DFT results

With r²SCAN, we obtain for Ce2B3C5 (Amm2) a largest atomic moment of 0.83 μB, a magnetisation of 0.00 T, a size of the spin polarisation at Fermi level of 0.0 % and a lead of parallel spins over the best other order of -11 meV per magnetic atom.
Calculations on Rb2FeF5 (P4/mmm) with r²SCAN yield a largest atomic moment of 3.97 μB, a magnetisation of 0.00 T and a lead of parallel spins over the best other order of -67.5 meV per magnetic atom. In experiments on Rb2FeF5 (Pnma), the ordered moment is 3.5 μB (for Fe, 0 K, neutron diffraction).
With r²SCAN, we obtain for thiospinel NiFe2S4 a largest atomic moment of 1.79 μB, a magnetisation of 0.00 T, a size of the spin polarisation at Fermi level of 0.0 % and a lead of parallel spins over the best other order of -9 meV per magnetic atom.
With r2SCAN+rVV10, we obtain for Tl2WBr6 (I4/m) a largest atomic moment of 1.27 μB, a magnetisation of 0.00 T and a lead of parallel spins over the best other order of -8 meV per magnetic atom.
With r²SCAN, we obtain for U3Co13B2 (P6/mmm) a largest atomic moment of 2.22 μB, a magnetisation of 0.38 T and a size of the spin polarisation at Fermi level of 61 %.
Calculations on NaMn2FeO6 (Cm) with PBE yield a largest atomic moment of 3.37 μB, a magnetisation of 0.32 T and a lead of parallel spins over the best other order of -78 meV per magnetic atom.
With r²SCAN, we obtain for Sr2LaMn2O7 (I4mm) (remark: the magnetic order is undecided) a largest atomic moment of 2.97 μB, a magnetisation of 0.55 T, a size of the spin polarisation at Fermi level of 100 % and a lead of parallel spins over the best other order of 2 meV per magnetic atom. Experimentally, Sr2LaMn2O7 (bilayer Ruddlesden-Popper, tetragonal, type-A AFM, I4/mmm) has an ordered moment of 2.63 μB (for Mn, 20 K, single crystal neutron diffraction).
Calculations on Ca2ScIrO6 (C2/m) with r²SCAN yield a largest atomic moment of 0.84 μB, a magnetisation of 0.19 T, a size of the spin polarisation at Fermi level of 100 % and a lead of parallel spins over the best other order of 18 meV per magnetic atom.
Calculations on Na2OsVO6 (R3) with r2SCAN+U (remark: the magnetic order is undecided) yield a largest atomic moment of 1.20 μB, a magnetisation of 0.29 T and a lead of parallel spins over the best other order of 0.0 meV per magnetic atom.
Calculations on K2Cu3Mn3O12 (P2) with r2SCAN+U (remark: the magnetic order is undecided) yield a largest atomic moment of 2.66 μB and a magnetisation of 0.17 T.
Calculations on ZrMnSiH (P4/nmm) with PBE yield a largest atomic moment of 1.95 μB, a magnetisation of 0.49 T, a size of the spin polarisation at Fermi level of 0.0 % and a lead of parallel spins over the best other order of 13 meV per magnetic atom.
With PBE, we obtain for RbUTeSe (R-3m) a largest atomic moment of 2.59 μB, a magnetisation of 0.25 T, a size of the spin polarisation at Fermi level of 100 % and a lead of parallel spins over the best other order of 0.0 meV per magnetic atom.
With PBE, we obtain for KCr2O4 (C2/m) a largest atomic moment of 2.06 μB, a magnetisation of 0.62 T, a size of the spin polarisation at Fermi level of 100 % and a lead of parallel spins over the best other order of 0.0 meV per magnetic atom.
Calculations on Fe4F13 (Cm) with PBE+U yield a largest atomic moment of 4.02 μB, a magnetisation of 0.05 T and a lead of parallel spins over the best other order of -133 meV per magnetic atom.
Calculations on KPbFe2O3F3 (Pmc21) with r2SCAN+U yield a largest atomic moment of 3.81 μB, a magnetisation of 0.00 T and a lead of parallel spins over the best other order of -263 meV per magnetic atom.
With r2SCAN+rVV10, we obtain for Li2Mn3Te4 (I-42m) (remark: the magnetic order is undecided) a largest atomic moment of 4.29 μB and a lead of parallel spins over the best other order of -249.7 meV per magnetic atom.
Calculations on orthorhombic CuFe2S3 with r²SCAN yield a largest atomic moment of 3.24 μB, a magnetisation of 0.00 T and a lead of parallel spins over the best other order of -380 meV per magnetic atom. Experiment gives it an ordered moment of 3.2 μB (orthorhombic cubanite, single crystal, for Fe, neutron diffraction).
Calculations on Mn3Ir4 (Cmcm) with r²SCAN yield a largest atomic moment of 3.46 μB, a magnetisation of 0.00 T, a size of the spin polarisation at Fermi level of 0.0 % and a lead of parallel spins over the best other order of -319 meV per magnetic atom.
Calculations on Sr4MgCrO4(CO3)2 (C2) with r2SCAN+U+rVV10 yield a largest atomic moment of 2.87 μB, a magnetisation of 0.00 T and a lead of parallel spins over the best other order of -6 meV per magnetic atom.
Calculations on VCoCuAl4 (P4/mmm) with r²SCAN yield a largest atomic moment of 1.68 μB, a magnetisation of 0.23 T, a size of the spin polarisation at Fermi level of 17 % and a lead of parallel spins over the best other order of 20 meV per magnetic atom.
With r²SCAN, we obtain for RbMn2SbO (I4mm) a largest atomic moment of 3.65 μB, a magnetisation of 0.00 T, a size of the spin polarisation at Fermi level of 0.0 % and a lead of parallel spins over the best other order of -336.3 meV per magnetic atom.
With r2SCAN+U, we obtain for Ca2CoFeO6 (P21/c) (remark: the magnetic order is undecided) a largest atomic moment of 3.09 μB, a magnetisation of 0.77 T, a size of the spin polarisation at Fermi level of 100 % and a lead of parallel spins over the best other order of 2 meV per magnetic atom.
Calculations on MoCl3 (P-62m) with r2SCAN+rVV10 yield a largest atomic moment of 1.75 μB and a magnetisation of 0.00 T.
Calculations on Ca2Fe3O8 (C2) with r²SCAN yield a largest atomic moment of 3.57 μB, a magnetisation of 0.00 T and a lead of parallel spins over the best other order of -79 meV per magnetic atom.